MgLa4Zn [P4/mmm] by r2SCAN -> formation enthalpy -0.1 eV/atom
AgCuZnSiSe4 [I-4] by PET-OMat-S (machine-learned potential) -> formation enthalpy -0.4 eV/atom
GeS2 [Ibam] by r2SCAN (remark: doubtful: it relaxed to a cell whose proportions differ from the given one's by over 8%) -> formation enthalpy -0.4 eV/atom [observed: GeS2 (P21/c): formation enthalpy -125 kJ/mol (at 298 K, by fluorine bomb calorimetry)]
HfWCS [#187] by vdW-DF2 -> formation enthalpy -0.6 eV/atom
InAuI2 [#12] by PBEsol -> formation enthalpy -0.3 eV/atom
CuAlF4 [#82] by PBEsol -> formation enthalpy -2.4 eV/atom
AgInCl3Br [#1] by SevenNet-0+D3(BJ) (machine-learned potential) -> formation enthalpy -1.0 eV/atom
La2GaFeO6 [R-3] by optB86b-vdW (remark: not the ground state; doubtful: it includes the strain energy of another functional's geometry) -> formation enthalpy -2.8 eV/atom
NbPt3 [#221] by HSE06 -> formation enthalpy -0.6 eV/atom
NaTlSe2 [#187] by LDA (remark: doubtful: it includes the strain energy of another functional's geometry) -> formation enthalpy -0.5 eV/atom
ordered SrNiSi2.5Ge0.5 [#38] by LDA (remark: doubtful: it includes the strain energy of another functional's geometry) -> formation enthalpy -0.6 eV/atom
As3SbSe2Te4 [#160] by vdW-DF-cx (remark: doubtful: it includes the strain energy of another functional's geometry) -> formation enthalpy -0.1 eV/atom
Cd5SnS4Te2 [#156] by PET-OMat-S (machine-learned potential) -> formation enthalpy -0.5 eV/atom
YSnN2 [#166] by r²SCAN+D3(BJ)-ATM -> formation enthalpy -0.6 eV/atom
ordered ZnSe0.75Te0.25 [#8] by PET-MAD-S 1.6 (machine-learned potential) -> formation enthalpy -0.8 eV/atom
Fe3PbSi2 [#187] by r2SCAN -> formation enthalpy 0.2 eV/atom
YMn2Sn2 [#139] by PET-OMat-S (machine-learned potential) (remark: not the ground state) -> formation enthalpy -0.2 eV/atom
TiMo3Se2Te6 [P3m1] by LDA (remark: doubtful: it includes the strain energy of another functional's geometry) -> formation enthalpy -0.4 eV/atom
K3ZnF6 [#2] by SOGGA -> formation enthalpy -2.3 eV/atom
Lu5ScTaO12 [#1] by HSE06 -> formation enthalpy -3.4 eV/atom
MgBi2F8 [#12] by PET-MAD-S 1.6+D3(BJ) (machine-learned potential) -> formation enthalpy -3.0 eV/atom
Ti3Co2IrAl6 [#65] by HSE06 -> formation enthalpy -0.5 eV/atom
NbNi2Si2 [#127] by PET-OMat-S (machine-learned potential) -> formation enthalpy -0.5 eV/atom
Ti2Ir [I4/mmm] by HSE06 -> formation enthalpy -0.9 eV/atom